We ran GGA-PBEsol on Au3Al (space group Immm, No. 71) and found that its density of states within about 0.2 eV of the Fermi level is 0.228 states/eV per atom, its mean Fermi velocity is 9.659 10⁵ m/s, its Drude plasma energy (mean over directions) is 6.566 eV and its resistivity times mean free path, ρλ (mean over directions) is 12.55 10⁻¹⁶ Ω m².
When SrMg2H6 (space group P-31m, No. 162) is calculated with r2SCAN meta-GGA, the formation energy is -0.39 eV/atom.
When MgGeO3 (space group P21/m) is calculated with HISS, the theoretical band gap is 6.30 eV. Measurements on MgGeO3 (Pbca) find an optical gap of 5.68 eV (polycrystal, 295 K, diffuse reflectance).
We ran MEAM (force field) on MnNi5 (space group Cmmm, No. 65) (+1.12% [100]/[010] shear strain) and found that its lowest optical phonon at the zone centre (negative if imaginary) is 180.9 cm⁻¹.
When TiVB4 (space group P6/mmm, No. 191) ((2+2) SL) is calculated with DFT-LDA, the theoretical band gap is 0.00 eV.
We ran PET-OMat-S (machine-learned potential) on Bi2Te3 (space group P21/m, No. 11) (remark: without LO-TO splitting) and found that its highest zone-center phonon frequency is 130 cm-1. Measurements on Bi2Te3 (R-3m) find a highest zone-centre phonon of 137.6 cm⁻¹ (4 K, Raman scattering).
We ran HSE06 hybrid DFT on BaSrS2O8 (space group R-3, No. 148) (P = 15 GPa) and found that its theoretical smallest direct gap is 8.830 eV.
We ran DFT-LDA on GaBP2 (space group P-4m2, No. 115) (uniaxially strained by +1.6% along [100]) and found that its volume is 15.5 Å³/atom.
We ran revTPSS on RbAlBr6 (space group P1) (remark: doubtful: it includes the strain energy of another functional's geometry) and found that its formation energy is -1.17 eV/atom.
We ran DFT-LDA on Pd2In3 (space group P-3m1, No. 164) (uniaxial [0001] strain of +2.4%, laterally clamped) and found that its theoretical band gap is 0.00 eV.
When CaCuF6 (space group R-3, No. 148) ((0001) in-plane biaxial strain of -1.6%) is calculated with GGA-PBEsol, the lowest optical phonon at the zone centre (negative if imaginary) is 110.0 cm⁻¹.
When LaLuV2O8 (space group I-4m2, No. 119) is calculated with rMS-RPBEl, the theoretical smallest direct gap is 3.221 eV.